Simulation summary

## monoclinic MgZn₂Hg₃Se₄Te₂ (Cm, monoclinic)
HSE results
calculated electronic band gap: 1.12 eV

## cubic calcium tin selenide (CaSn₃Se₄) (Pm-3m, cubic)
HSE results
calculated electronic band gap: 0.00 eV

## monoclinic strontium nitride (Sr₃N₂) (C2/m, monoclinic)
HSEsol results
calculated electronic band gap: 1.65 eV

## monoclinic Ta-Nb-W-Cu compound TaNbWCu₃ (Pm, monoclinic)
r²SCAN results
calculated electronic band gap: 0.00 eV

## aluminum arsenide (AlAs), (110) biaxial strain, ε = +0.75%
evGW0@r2SCAN results
calculated electronic band gap: 2.20 eV
experimental value: unstrained AlAs (F-43m): band gap = 2.16 eV

## delafossite ScCuO₂ (R-3m, rhombohedral)
HSE results
calculated electronic band gap: 3.78 eV
experimental value: optical gap = 3.88 eV (3-layer polytype, powder, UV-vis absorption spectra)

## Sn2O3 (P21/c)
HISS results
calculated electronic band gap: 2.48 eV

## tetragonal Ir-Li-Al compound Ir₅LiAl₄ (P4/mmm, tetragonal), at the lattice parameters of Ir₅ZnAl₄
HSE results
calculated electronic band gap: 0.00 eV

## orthorhombic Y-Hf-Ti-Ir compound Y₂HfTi₃Ir₄ (C222, orthorhombic), uniaxially strained by +1.6% along [100], zero transverse strain
HSE results
calculated electronic band gap: 0.00 eV

## tetragonal Sc-Zr-Mg-Zn compound Sc₈Zr₂MgZn (I4/mmm, tetragonal)
HSEsol results
calculated electronic band gap: 0.00 eV

## orthorhombic niobium tungsten silicide (Nb₂WSi₆) (C222, orthorhombic)
r²SCAN results
calculated electronic band gap: 0.00 eV

## C15 TaV₂ (Fd-3m, cubic), (111) biaxial strain, ε = -1.6%
PBEsol+DMFT results
calculated electronic band gap: 0.00 eV
experimental value: unstrained TaV2 (C-15, Fd-3m): band gap = 0 eV (a metal, no gap)

## hexagonal magnesium lanthanum copper phosphide (Mg₂LaCuP₃) (P6₃/mmc, hexagonal)
HSE results
calculated electronic band gap: 0.00 eV

## CdGaAlSSe3 (P1)
GGA-PBEsol results
calculated electronic band gap: 1.92 eV

## monoclinic cesium potassium tin oxide (CsKSn₂O₃) (C2, monoclinic)
rev-vdW-DF2 results
calculated electronic band gap: 1.43 eV

## monoclinic PbZn₃Se₂Te₂ (Cm, monoclinic), at the lattice parameters of CdZn₃Se₂Te₂
GGA-PBEsol results
calculated electronic band gap: 0.56 eV

## orthorhombic CuC₂N₃ (Cmcm, orthorhombic)
r2SCAN+D3(BJ) results
calculated electronic band gap: 2.35 eV

## Y2ZnIn (Fm-3m), +1.5% biaxial strain in the (110) plane
HSE results
calculated electronic band gap: 0.00 eV

## NiAuSn2 (P-3m1)
HSE12 results
calculated electronic band gap: 0.00 eV

## tetragonal Cu₂CaGeTe₄ (I-42m, tetragonal), (100) in-plane biaxial strain of -2.4%, no out-of-plane cell relaxation
HSE03 results
calculated electronic band gap: 1.16 eV

## cubic V-Rh-Co compound VRhCo₄ (F-43m, cubic)
OFR2 results
remark: doubtful
calculated electronic band gap: 0.00 eV

## rhombohedral magnesium mercury selenide (Mg₃HgSe₄) (R-3m, rhombohedral)
revPBE0+SOC results
calculated electronic band gap: 1.53 eV

## hexagonal Au-Al compound AuAl (P6/mmm, hexagonal)
GGA-PBEsol results
calculated electronic band gap: 0.00 eV
experimental value: AuAl (phase not stated): band gap = 0 eV (metallic, no gap)

## cubic magnesium scandium carbide (Mg₂Sc₆C) (Fm-3m, cubic)
HISS results
calculated electronic band gap: 0.00 eV

## monoclinic hafnium molybdenum germanide (HfMoGe₄) (C2/m, monoclinic), at the lattice parameters of NbMoGe₄
LDA results
calculated electronic band gap: 0.00 eV

## half-Heusler LiZnAs
GGA-PBEsol results
calculated electronic band gap: 0.68 eV
experimental value: band gap = 1.51 eV

## trigonal P₂Se₃ (P-3m1, trigonal)
optB88-vdW results
calculated electronic band gap: 0.33 eV

## Si2Ge3 (R-3m)
r²SCAN results
calculated electronic band gap: 0.60 eV
experimental value: Si0.4Ge0.6 (alloy, amorphous): optical gap = 1.41 eV (film, hydrogenated alloy)

## monoclinic calcium zirconium fluoride (CaZrF₆) (C2/m, monoclinic), at the lattice parameters of CaTiF₆
GGA-PBEsol results
calculated electronic band gap: 7.13 eV

## orthorhombic BaGa₂SeSTe₂ (Ama2, orthorhombic)
HSE results
calculated electronic band gap: 2.02 eV

## trigonal TiMoSi₂C₄ (P3m1, trigonal), at p = 4 GPa
LDA results
calculated electronic band gap: 0.00 eV

## tetragonal calcium sulfide (CaS₂) (I4/mcm, tetragonal)
HSE results
calculated electronic band gap: 2.18 eV